First-principles data

formula  space group  case  theory  remark  result  expt.
ordered Hf₁.₅Zr₀.₅Rh  P4mm  Nb atom occupying a Zr lattice site (Nb_Zr), 1 out of 4  DFT (r2SCAN)  -  density of states within about 0.4 eV of the Fermi energy 0.681 states/eV per atom  -
ordered In₀.₅Al₀.₅P₀.₅As₀.₅(010) surface  Cm  film thickness 4.1 Å  sX-LDA  -  electron affinity χ 3.76 eV  -
GaO(010) surface  Immm  film thickness 9.9 Å  HISS  -  calculated E_g (direct) 3.829 eV  -
Al₃PtY₃Si₂(10-10) surface  P-62m  film thickness 17.8 Å  DFT-PBEsol  -  average nearest-neighbour interatomic distance 2.710 Å; vertical distance between the film's topmost and bottommost nuclei 16.71 Å; min. internuclear distance 2.589 Å  -
AuCo₇Fe₂Ti₂  Pm  pair in the far arrangement  DFT (r2SCAN)  doubtful  shortest Au···Au pair distance d_min 4.647 Å  -
ordered In₀.₄Al₀.₆P₀.₆Sb₀.₄(11-20) surface  R3m  film thickness 8.3 Å  DFT (r2SCAN)  -  ionisation energy 5.22 eV  -
AlPt₆Y₂(001) surface  C2/m  film thickness 18.0 Å  DFT (r2SCAN)  -  average nearest-neighbour interatomic distance 2.574 Å; vertical distance between the film's topmost and bottommost nuclei 15.72 Å; min. internuclear distance 2.447 Å  -
VNi6Si  P4/mmm  Pt substituting for Ni (next to 8 Ni and 4 Si), 16.7% Pt  hybrid DFT (HSE06)  doubtful: the average over energy may be far from the value at the Fermi level itself, and can even change the other way  density of states within about 0.4 eV of the Fermi energy 0.525 states/eV per atom  -
AgSr₈(100) surface  I4/mmm  film thickness 13.7 Å  hybrid DFT (HSE06)  doubtful: it includes the strain energy of another functional's geometry  surface energy per unit area 0.30 J/m^2  -
Ti3Co2IrRh3Al3  Imm2  -  MACE-MPA-0 (machine-learned potential)  doubtful: it relaxed to a cell whose proportions differ from the given one's by over 8%  polycrystalline shear modulus in the Voigt-Reuss-Hill approximation 67.30 GPa; VRH Young's modulus 182.2 GPa; maximum zone-centre phonon frequency ω_max of the modelled cell 338.8 cm^-1; enthalpy of mixing ΔH_mix from the I-4m2 end members TiIrRhAl and TiCoRhAl -1.827 meV/atom; Voigt-Reuss-Hill Poisson ratio ν_VRH 0.353; longitudinal sound velocity v_l (polycrystalline) 5.907 km s⁻¹  -
Al₇Cu₂Y₂Ca  R-3m  Ga atom occupying an Al lattice site (Ga_Al) (6-fold site), 1 out of 28  r2SCAN+rVV10  -  substitution energy -0.08 eV  -
InNaGe₂O₆ pyroxene  -  P atom occupying an O lattice site (P_O) (2-fold site), 1 out of 24  hybrid DFT (HSE06)  -  calculated max. energy gap near E_F 2.307 eV; calculated E_LUMO − E_HOMO 2.307 eV; total spin moment per cell 1 Bohr magnetons; largest single-site spin moment (m_max) 0.442 Bohr magnetons  -
GaPd₃Pt₁₂  P4/mmm  neutral Pd antisite on the Pt site (Pd_Pt) (site 4 of 5), cell size N_atoms = 32  DFT (r2SCAN)  -  average outward relaxation of the first-neighbor shell around the defect -0.001 Å; maximum host-atom displacement Δr_max 0.016 Å  -
SbNS  P2₁/c  -  rev-vdW-DF2  -  mean S–neighbor distance (2 nearest neighbors) 2.494 Å  -
Bi₈Ni₃Ca₄  P-4m2  -  r2SCAN+rVV10  -  density of states within about 0.4 eV of the Fermi energy 0.627 states/eV per atom  -
CrV(010) surface  Cmmm  film thickness 4.1 Å  DFT-PBEsol  -  electron work function 4.87 eV  -
Sc2VO5  I-4  -  hybrid DFT (HSE06)  -  calculated E_LUMO − E_HOMO 0.468 eV; largest single-site spin moment (m_max) 1.227 Bohr magnetons  -
In6Ga2PtO8  Fm-3m  Tl substituting for In, 1 in 12  DFT (r2SCAN)  -  substitution energy 1.48 eV  -
NiPt₅(010) surface  Cmmm  film thickness 11.6 Å  MEAM (force field)  -  surface energy per unit area 2.13 J/m^2  -
Cu₂GeS₃(010) surface  Fdd2  film thickness 11.2 Å  HSE12s  -  calculated E_g (direct) 1.703 eV  bulk Cu2GeS3 (Cc): band gap 1.59 eV (exciton photoluminescence)
AcOH(110) surface  F-43m  film thickness 10.3 Å  SCAN  doubtful: it includes the strain energy of another functional's geometry  surface energy per unit area 0.78 J/m^2  -
Ni₂PtTe₃Se₂S  P1  -  SOGGA11  -  calculated energy band gap 0.00 eV  -
V₃Nb₃GeSi₂  P-62m  -  DFT (r2SCAN)  -  density of states within about 0.4 eV of the Fermi energy 0.384 states/eV per atom; spin polarisation of the electronic states near the Fermi level -10.63 %; largest single-site spin moment (m_max) 1.429 Bohr magnetons  -
Ni₅Co  P2/m  -  PBEsol+DMFT  -  largest paramagnetic-state d-shell local moment at long times 1.365 Bohr magnetons; highest instantaneous on-site magnetic moment of the d electrons 1.779 Bohr magnetons; quasiparticle mass enhancement 2.670  -
Ca4Hf4O11  Pm  La substituting for Hf (6-fold site), 1 in 8  hybrid DFT (HSE06)  -  calculated max. energy gap near E_F 2.824 eV; calculated E_LUMO − E_HOMO 1.388 eV; total spin moment per cell 1 Bohr magnetons; largest single-site spin moment (m_max) 0.034 Bohr magnetons  -
KNCO  R3m  Ge atom occupying a N lattice site (Ge_N), 1 out of 16  DFT (r2SCAN)  doubtful: it includes the strain energy of another functional's geometry  substitution energy 4.25 eV  -
Bi₄AgPd₃Sr₂  P-4m2  -  DFT-PBEsol  -  density of states within about 0.4 eV of the Fermi energy 0.430 states/eV per atom  -
RbHg2F5  Immm  neutral Hg vacancy, 32-atom cell  DFT-PBEsol  -  total spin moment per cell 2 Bohr magnetons; largest single-site spin moment (m_max) 0.280 Bohr magnetons  -
Ta3V3Si2  R32  -  WC  -  calculated energy band gap 0.00 eV  -
RbGeFBr₂  P2₁/m  Bi atom occupying a Ge lattice site (Bi_Ge), 1 out of 6  hybrid DFT (HSE06)  -  lattice parameter a 5.574 Å; length of lattice vector b 8.305 Å; c-axis lattice parameter 8.288 Å; avg. dopant–NN distance 2.070 Å; relative change in volume per atom 1.361 %  -
In₆NAs₅  Cm  neutral H interstitial (Hᵢ), cell size N_atoms = 36  hybrid DFT (HSE06)  -  calculated E_LUMO − E_HOMO 0.000 eV  -
Hf3Sn2S5Se5  P3m1  In substituting for Sn (site 2 of 2), 1 in 6  DFT (r2SCAN)  doubtful: the moment doesn't fit the electron count, so bands are partly filled on this k-mesh  total spin moment per cell 0.750 Bohr magnetons; largest single-site spin moment (m_max) 0.201 Bohr magnetons  -